DFT results

Crystal & Symmetry & Case & Functional & Remark & Result & experiment \\
\hline
AgBiO2 & P4mm & under 3 GPa pressure & DFT-PBEsol & - & unit-cell parameter a 4.026 Å; density ρ 10.17 g/cm³; mean nearest-neighbour (NN) spacing 2.273 Å; smallest first-neighbour distance of silver 2.306 Å; longest Ag–X distance (X = first-shell neighbor) 2.306 Å; volume strain εV -4.548 % & - \\
ordered TiSi0.5Ge0.5 & Pmmm & - & PBEsol+SOC & - & density of states N(E) averaged over approximately EF ± 0.2 eV 0.615 states/eV per atom; Fermi velocity averaged over the Fermi surface 3.561 10⁵ m/s & - \\
Hf2ZrTi2S10 & - & isolated sheet, uniaxially strained in-plane by +1%, normal to a shortest lattice vector & revPBE & - & ionization potential 6.04 eV & - \\
As3Sb & Pm & +1.6% [001] uniaxial strain & RPBE+D3 & - & calculated bandgap 0.00 eV & - \\
LiGa2 & P6/mmm & - & DFT-PBEsol & - & bulk elastic modulus 52 GPa & - \\
orthorhombic CaCl2 & Pnnm & (100)-plane biaxial strain: +1% & DFT-PBEsol & without LO-TO splitting & top zone-centre optical mode 245 1/cm & - \\
V3Mn & Cmmm & - & PET-OMAD-S (machine-learned potential) & - & cell volume per atom 12.2 Å3/atom & - \\
MoPt2-type VPt2 & - & - & MACE-MPA-0 (machine-learned potential) & - & frequency of the lowest Γ-point optical mode (negative values denote imaginary frequencies) 84.71 1/cm & - \\
w-BN & - & - & revPBE+D3 & without LO-TO splitting & top zone-centre optical mode 1126 1/cm & BN (hexagonal, AA' stacking, P63/mmc): highest zone-centre phonon = 1367 cm⁻¹ (infrared spectroscopy) \\
PtPd & I41/amd & [001]–[110] shear strain: +3.6% & EAM (force field) & - & strain energy per atom 5.259 meV/atom; τ_shear 3.148 GPa & - \\
SiGeO4 & Cmmm & -1.5% biaxial strain in the (001) plane & DFT-PBEsol & - & cell volume per atom 8.4 Å3/atom & - \\
TaNbP2 & Imm2 & +0.75% uniaxial strain along [010] & DFT-PBE & - & cell volume per atom 16.0 Å3/atom & - \\
tetragonal HfO2 & - & under uniaxial strain of +3% in the [001] direction, other dimensions fixed & DFT-PBEsol & - & frequency of the lowest Γ-point optical mode (negative values denote imaginary frequencies) 54.38 1/cm; relative permittivity εr (electronic contribution, averaged over directions) 5.072 & unstrained HfO2 (phase not stated): electronic permittivity = 4 (from refractive index squared) \\
ordered W0.5Mo0.5Te2 & - & isolated sheet, under an in-plane biaxial strain of +2% & DFT (LDA) & - & ionization potential 5.09 eV & - \\
GeSi2O6 & C222 & - & DFT-PBE & - & longest Si–X distance (X = first-shell neighbor) 1.627 Å & - \\
NiP2O6 & P-31m & - & HSE03 & not the ground state & calculated bandgap 5.19 eV & - \\